Calculated properties

Sn6SiC5 (Cm) | r²SCAN | average volume per atom: 18.6 Å³ per atom
AgNi₂Al (No. 156), -3.6% equibiaxial strain in (101̄0) | MACE-MPA-0 (machine-learned potential) | average volume per atom: 13.2 Å³ per atom
Pt₂NBr (No. 115) | r²SCAN | average volume per atom: 16.7 Å³ per atom
GaAlAsSb (No. 156) | WC | average volume per atom: 25.9 Å³ per atom
Sn₆C₅Ge (No. 25) | r²SCAN | average volume per atom: 17.8 Å³ per atom
InPN₂ (No. 156) | GGA-PBE | average volume per atom: 15.6 Å³ per atom
SrCaVO4 (I4mm), -0.8% uniaxial strain along [001] | SevenNet-0 (machine-learned potential) | average volume per atom: 13.0 Å³ per atom
CdZnS₂ (No. 186), +1% equibiaxial strain in (101̄0) | DFT-LDA | average volume per atom: 21.6 Å³ per atom
Ge₂SSe (No. 166), under 2 GPa | GGA-PBE | average volume per atom: 20.6 Å³ per atom
scheelite-type HfGeO₄ | GGA-PBE | average volume per atom: 10.5 Å³ per atom; vs observed: volume 10.34 Å³/atom (diffraction)
Ti (No. 225), uniaxially strained by -0.8% along [110] | PET-OMat-S (machine-learned potential) | average volume per atom: 17.2 Å³ per atom; vs observed: unstrained Ti (P63/mmc): volume 17.66 Å³/atom (diffraction)
ilmenite-type MgSnO₃ (No. 148), uniaxially strained by -0.75% along [0001] | SevenNet-0 (machine-learned potential) | average volume per atom: 11.7 Å³ per atom
ZrTaTi₂Si₄ (No. 25), under 9 GPa | revTPSS | average volume per atom: 14.5 Å³ per atom
Ga₆AlN₇ (No. 12), +0.5% equibiaxial strain in (100) | r²SCAN | average volume per atom: 9.3 Å³ per atom
AgI (No. 221) | GGA-PBEsol | average volume per atom: 26.1 Å³ per atom; vs observed: AgI (P6mm): volume 34.45 Å³/atom (diffraction)
InCu3O2 (Cmme) | MACE-MPA-0 (machine-learned potential) | average volume per atom: 15.8 Å³ per atom
Ir₄ZnAlB₄ (No. 12) | PET-MAD-S 1.6 (machine-learned potential) (remark: doubtful: it relaxed to a cell whose proportions differ from the given one's by over 8%) | average volume per atom: 11.1 Å³ per atom
TiTa (No. 65), uniaxially strained by -1.6% along [100] | r²SCAN | average volume per atom: 17.5 Å³ per atom
B2 HfRu (Pm-3m), -3% biaxial strain in the (110) plane | r²SCAN | average volume per atom: 16.3 Å³ per atom; vs observed: unstrained HfRu (Pm-3m): volume 16.77 Å³/atom (diffraction)
Ru₃Co₂Ni (No. 164) | SevenNet-0 (machine-learned potential) | average volume per atom: 12.1 Å³ per atom
TiMo₂N₃ (No. 187) | MACE-MPA-0 (machine-learned potential) | average volume per atom: 9.9 Å³ per atom
RuNi2AgAl4 (R-3m) | PET-OMat-S (machine-learned potential) | average volume per atom: 13.5 Å³ per atom
hcp Lu | r2SCAN+rVV10 | average volume per atom: 28.7 Å³ per atom; vs observed: volume 29.50 Å³/atom (diffraction)
M'-type YTaO₄ | r²SCAN | average volume per atom: 12.3 Å³ per atom; vs observed: volume 12.22 Å³/atom (diffraction)